Ruddlesden-Popper ZrBa2O4 by hybrid DFT (HSE06) -> volume 17 Å³ per atom; vs experiment: volume = 17.16 Å³/atom (diffraction)
Zn2Cd6SSe7 (P3m1, trigonal) by DFT (r2SCAN) -> volume 27 Å³ per atom
PbGe2Si2 (R3m, rhombohedral) by DFT (r2SCAN) -> volume 25 Å³ per atom
MgHfPtZn (F-43m), +1.5% biaxial strain in the (001) plane by DFT-LDA -> volume 16 Å³ per atom